Calculated properties

In experiments on NiS2 (Pa-3), the density is 4.45 g/cm³ (pycnometry).
Task: estimate the DFT-r2SCAN result for nickel disulphide (NiS2) (Pnnm, no. 58).
Answer: lattice parameter a 4.575 Å, lattice parameter b 5.571 Å, c 3.506 Å, density 4.564 g/cc and avg. NN distance rNN 2.150 Å

When unstrained HfSiO4 (hafnon, I41/amd) is measured, the density is 6.97 g/cm³ (calculated from X-ray cell, synthetic). When unstrained HfSiO4 (zircon, I41/amd) is measured, a = 6.572, c = 5.963 Å.
Q: What does DFT-HSE06 give for HfSiO4 (I41/amd) (+0.5% uniaxial strain along [001])?
A: The lattice parameter a is 6.550 Å, the c is 5.976 Å, the density is 7.010 g/cc, the avg. NN distance rNN is 1.703 Å, the d_max from Hf to its first coordination shell is 2.258 Å and the average transverse strain is -0.150 %.

Task: estimate the DFT-r2SCAN result for Pt4GeTe5 (R-3m, no. 166).
Answer: lattice parameter a 3.977 Å, c 48.21 Å, density 11.25 g/cc and avg. NN distance rNN 2.777 Å

Task: estimate the DFT-r2SCAN result for Pd2Pb (P6_3/mmc, no. 194) (biaxially strained by +1% in the (0001) plane).
Answer: lattice parameter a 4.706 Å, c 5.709 Å, density 12.74 g/cc, avg. NN distance rNN 2.763 Å, d_min(Pd–first shell) 2.717 Å and d_max from Pd to its first coordination shell 3.069 Å

Q: What does DFT-PBEsol give for TiNiCo2 (P4/mmm, no. 123) (under 2.5 GPa)?
A: The lattice parameter a is 3.536 Å, the c is 3.524 Å, the density is 8.459 g/cc, the avg. NN distance rNN is 2.496 Å, the d_min(Co–first shell) is 2.496 Å and the d_max from Co to its first coordination shell is 2.500 Å.

When Cu3N (Pm-3m) is measured, a = 3.81 Å (D0_9) and the density is 5.84 g/cm³ (D0_9).
Task: estimate the DFT-r2SCAN result for tricopper nitride (Cu3N) (Pm-3m, no. 221).
Answer: lattice parameter a 3.787 Å, density 6.258 g/cc, avg. NN distance rNN 1.893 Å, d_min(N–first shell) 1.893 Å and d_max from N to its first coordination shell 1.893 Å

Q: What does r2SCAN+D3(BJ) give for W3S2Se2Te2 (P3m1, no. 156)?
A: The lattice parameter a is 3.322 Å, the c is 20.48 Å, the density is 8.730 g/cc, the avg. NN distance rNN is 2.557 Å, the d_min(W–first shell) is 2.442 Å and the d_max from W to its first coordination shell is 2.692 Å.

Task: estimate the DFT-r2SCAN result for La3TiAl2O9 (P-3m1, no. 164).
Answer: lattice parameter a 5.415 Å, c 6.688 Å, density 6.478 g/cc and avg. NN distance rNN 2.054 Å

Task: estimate the DFT-r2SCAN result for Sn3Ge2Si7 (P3m1, no. 156).
Answer: lattice parameter a 4.077 Å, c 20.00 Å, density 4.025 g/cc and avg. NN distance rNN 2.433 Å

Task: estimate the DFT-PBEsol result for Y3Sc3P2As3Sb (Cm).
Answer: lattice parameter a 17.21 Å, lattice parameter b 3.955 Å, c 7.962 Å, density 5.094 g/cc, avg. NN distance rNN 2.723 Å and conventional-cell β 103.0 °

Task: estimate the DFT-PBEsol result for Fe5Pt4Mn (P4/mmm).
Answer: lattice parameter a 2.687 Å, c 18.24 Å, density 14.05 g/cc and avg. NN distance rNN 2.619 Å

Q: What does DFT-PBEsol give for TiCo4Si3 (I4/mmm, no. 139) (under 9 GPa)?
A: The lattice parameter a is 3.761 Å, the c is 11.91 Å, the density is 7.247 g/cc, the avg. NN distance rNN is 2.353 Å and the mean distance between the silicon site and the 14 closest atoms is 2.544 Å.

Q: What does HSE06+D3 give for Al6Te2Se3S (P3m1, no. 156) (biaxially strained by -1% in the (0001) plane)?
A: The lattice parameter a is 3.779 Å, the c is 25.54 Å, the density is 3.606 g/cc, the avg. NN distance rNN is 2.482 Å, the d_min(Te–first shell) is 2.592 Å and the d_max from Te to its first coordination shell is 2.593 Å.

Q: What does DFT-HSE06 give for cesium bromodichloride (CsBrCl2) (P6_3/mmc, no. 194)?
A: The lattice parameter a is 5.707 Å, the c is 14.72 Å, the density is 2.269 g/cc, the avg. NN distance rNN is 2.675 Å, the d_min(Br–first shell) is 2.386 Å and the d_max from Br to its first coordination shell is 2.386 Å.

Task: estimate the DFT-r2SCAN result for La4Pd3Rh (P-1) (-2% biaxial strain in the (001) plane).
Answer: lattice parameter a 7.309 Å, lattice parameter b 7.324 Å, c 8.101 Å, density 8.194 g/cc, avg. NN distance rNN 2.941 Å and d_min(La–first shell) 2.923 Å

Measurements on SrCu2SiS4 (trigonal) at ambient pressure find a density of 3.825 g/cm³ (from X-ray cell).
Q: What does DFT-HSE06 give for SrCu2SiS4 (P-42c, no. 112) (under 4.5 GPa)?
A: The lattice parameter a is 5.332 Å, the c is 11.37 Å, the density is 3.812 g/cc, the avg. NN distance rNN is 2.253 Å, the d_min(Sr–first shell) is 2.745 Å and the d_max from Sr to its first coordination shell is 2.745 Å.

Q: What does DFT-PBEsol give for Sr2WTiO6 (C2/m, no. 12) (uniaxially strained by -1.6% along [100])?
A: The lattice parameter a is 9.667 Å, the lattice parameter b is 5.580 Å, the c is 5.540 Å, the density is 6.927 g/cc, the avg. NN distance rNN is 2.108 Å and the d_min(O–first shell) is 1.949 Å.

Q: What does DFT-PBEsol give for Zn2SSe (Cm)?
A: The lattice parameter a is 14.40 Å, the lattice parameter b is 3.884 Å, the c is 6.721 Å, the density is 4.828 g/cc, the avg. NN distance rNN is 2.355 Å and the conventional-cell β is 117.7 °.

Q: What does DFT-r2SCAN give for Hf4Co2NiPt (Pm, no. 6)?
A: The lattice parameter a is 5.188 Å, the lattice parameter b is 4.118 Å, the c is 6.480 Å, the density is 13.74 g/cc, the avg. NN distance rNN is 2.634 Å and the conventional-cell β is 108.7 °.

Task: estimate the rev-vdW-DF2 result for HoSCl (Pmmn) (+0.75% uniaxial strain along [001]).
Answer: lattice parameter a 4.010 Å, lattice parameter b 5.325 Å, c 7.396 Å, density 4.888 g/cc, avg. NN distance rNN 2.671 Å and d_min(Ho–first shell) 2.654 Å

Q: What does r2SCAN+D3(BJ) give for Mo3S4Te2 (P3m1, no. 156)?
A: The lattice parameter a is 3.279 Å, the c is 20.02 Å, the density is 5.982 g/cc and the avg. NN distance rNN is 2.513 Å.

Q: What does DFT-r2SCAN give for MoCo4Al5 (P4/mmm, no. 123) (biaxially strained by -2.4% in the (001) plane)?
A: The lattice parameter a is 2.752 Å, the c is 15.70 Å, the density is 6.516 g/cc, the avg. NN distance rNN is 2.461 Å, the d_min(Co–first shell) is 2.423 Å and the d_max from Co to its first coordination shell is 2.433 Å.

As measured, Ta2O5 (C2/c) has a = 12.785, b = 4.854, c = 5.528 Å (X-ray powder diffraction, on the paper's own axes). As measured, Ta2O5 (β, orthorhombic) has a density of 8.18 g/cm³.
Task: estimate the DFT-r2SCAN result for B-Ta2O5 (C2/c).
Answer: lattice parameter a 12.85 Å, lattice parameter b 4.873 Å, c 5.542 Å, density 8.714 g/cc, avg. NN distance rNN 1.896 Å and conventional-cell β 103.8 °

Q: What does DFT-HSE06 give for La2PbTiO6 (R3, no. 146)?
A: The lattice parameter a is 5.879 Å, the c is 15.61 Å, the density is 6.703 g/cc and the avg. NN distance rNN is 2.102 Å.

Q: What does DFT-r2SCAN give for Nb7Cu (I4/mmm, no. 139)?
A: The lattice parameter a is 4.598 Å, the c is 13.12 Å, the density is 8.547 g/cc, the avg. NN distance rNN is 2.806 Å, the d_min(Cu–first shell) is 2.815 Å and the d_max from Cu to its first coordination shell is 2.815 Å.

Task: estimate the DFT-r2SCAN result for OsGaO4 (P2_1/c, no. 14) (biaxially strained by +1% in the (100) plane).
Answer: lattice parameter a 5.434 Å, lattice parameter b 4.557 Å, c 5.531 Å, density 8.476 g/cc, avg. NN distance rNN 1.944 Å and d_min(Os–first shell) 1.931 Å

Task: estimate the DFT-PBEsol result for VSn4 (I-42m).
Answer: lattice parameter a 6.036 Å, c 6.471 Å, density 7.405 g/cc and avg. NN distance rNN 2.718 Å

Q: What does r2SCAN+rVV10 give for GeAs4STe6 (P-3m1, no. 164) (biaxially strained by +1% in the (0001) plane)?
A: The lattice parameter a is 4.053 Å, the c is 22.80 Å, the density is 5.990 g/cc, the avg. NN distance rNN is 2.837 Å, the d_min(Te–first shell) is 2.821 Å and the d_max from Te to its first coordination shell is 2.997 Å.

When unstrained AuIn2 (Fm-3m) is measured, the density is 10.3 g/cm³.
Task: estimate the DFT-r2SCAN result for AuIn2 (Pnma, no. 62) (biaxially strained by -3% in the (001) plane).
Answer: lattice parameter a 7.296 Å, lattice parameter b 4.049 Å, c 9.032 Å, density 10.62 g/cc, avg. NN distance rNN 2.842 Å and d_min(Au–first shell) 2.772 Å

Task: estimate the DFT-r2SCAN result for Ag8Cu (C2/m).
Answer: lattice parameter a 9.676 Å, lattice parameter b 2.863 Å, c 11.85 Å, density 10.24 g/cc, avg. NN distance rNN 2.785 Å and conventional-cell β 113.8 °

Q: What does DFT-PBEsol give for Mn2Mo2Cr3Ru (Pmmm, no. 47) (under 9 GPa)?
A: The lattice parameter a is 2.935 Å, the lattice parameter b is 4.068 Å, the c is 8.189 Å, the density is 9.491 g/cc, the avg. NN distance rNN is 2.483 Å and the d_min(Mn–first shell) is 2.497 Å.

Task: estimate the DFT-r2SCAN result for Cr4Fe (I4/m).
Answer: lattice parameter a 6.298 Å, c 2.843 Å, density 7.769 g/cc and avg. NN distance rNN 2.431 Å